First-principles data

formula & space group & system & functional & remark & volume per atom [Å³ per atom] & measured \\
\hline
BGa₃N₃P & P3m1, trigonal & - & PET-OMAD-S (machine-learned potential) & - & 12 & - \\
A15 AuNb₃ & - & - & DFT (PBEsol) & - & 17 & volume 17.73 Å³/atom (diffraction) \\
Bi4Se3O4 & Amm2 & - & SevenNet-l3i5 (machine-learned potential) & - & 20 & - \\
AuC₂K & P4/mmm, tetragonal & - & HSE06 hybrid DFT & - & 24 & - \\
CuCo2Ni2 & C2/m & - & HSE06 hybrid DFT & doubtful: the cell isn't fully relaxed & 12 & - \\
Ge₃Si₄Sn & Cm, monoclinic & -1% (001) biaxial strain & PET-OMAD-S (machine-learned potential) & - & 23 & - \\
RbP3 & I4/mcm & - & BEEF-vdW & - & 36 & - \\
Au₂CoIn₂ & P3m1, trigonal & - & r2SCAN meta-GGA & - & 19 & - \\
Mg₄S₂SeTe & P4mm, tetragonal & - & DFT (PBEsol) & - & 20 & - \\
GaO & I4/mmm, tetragonal & - & PET-OMAD-S (machine-learned potential) & - & 14 & - \\
AlB₃Ga₃N₇ & R3m, rhombohedral & at 8 GPa & DFT (PBEsol) & - & 9 & - \\
beta-Si₂W & - & -1% uniaxial strain parallel to [1-100] & MACE-MPA-0 (machine-learned potential) & - & 13 & unstrained Si2W (I4/mmm): volume 13.48 Å³/atom (diffraction) \\
Fe & Fm-3m, cubic & at 2.5 GPa & r2SCAN meta-GGA & doubtful & 10 & Fe (Fm-3m) at ambient pressure: volume 11.58 Å³/atom (diffraction) \\
GeSn & R-3m, rhombohedral & at 2 GPa & MS0 & - & 28 & - \\
CuMgSc & I4mm, tetragonal & - & HSE06 hybrid DFT & - & 19 & - \\
Ga2Se2Te & I41md & - & PET-OMAD-S (machine-learned potential) & - & 28 & volume 28.26 Å³/atom (diffraction) \\